Simulation summary

A sheet of SnPt3S8 [No. 10] (2 monolayers) was studied in rVV10, where its cleaving energy equals 0.46 J m⁻².
Within DFT-PBEsol, Pu2SOF2 [No. 115] is found to have an enthalpy of mixing ΔH_mix from the P4/nmm end members PuOF and PuSF of 218.7 meV atom⁻¹.
Within DFT (LDA), Sb substituting for Se (site 2 of 2) in Se2S [P21] (1 in 24) is found to have a M_tot per cell of 1 Bohr magnetons and a max. atomic spin moment ms of 0.654 Bohr magnetons.
The (010) surface of GaTaO4 [Pna21] (13.9 Å film) was studied in DFT-HSE06, where its theoretical band gap equals 4.80 eV. In the lab, bulk GaTaO4 (P2/c) shows a band gap of 4.61 eV (powder, diffuse reflectance).